Calculations on O3Y2 [C2/m, monoclinic] with DFT-LDA yield an atomic volume of 12.9 Å³ per atom. In experiments on O3Y2 (Ia-3), the volume is 14.87 Å³/atom (diffraction).